Ba2PN3 (Cmcm) / PBE / energy of formation -0.80 eV/atom
Li2MgW2O8 (P-1, No. 2) / r²SCAN / oxidation limit against Li 3.88 V / reduction limit against Li 1.81 V / capacity for Li of the first step of oxidation 50 mAh/g / capacity for Li of the first step of reduction 181 mAh/g
CsMnTe2 (I-42d, No. 122) / PBE / energy of formation -0.49 eV/atom
Ti9S10 (P-6m2) / PBE / net moment 0.00 μB/atom
Cd4Br3Cl5 (R3m, No. 160) / HSEsol / calculated band gap 4.33 eV
DyPd2Si (Pnma) / r²SCAN / density 9.61 g/cm³ / energy above competing phases -8 meV/atom / states at Fermi level 0.34 per eV per atom
RbHSO4 (P1, No. 1) / rev-vdW-DF2 / volume 14.7 Å³/atom; vs observed: RbHSO4 (P21/c): volume 15.04 Å³/atom (diffraction)
Cs2TiAl2As4 (P4_2/mcm, No. 132) / r2SCAN+rVV10 / volume 28.7 Å³/atom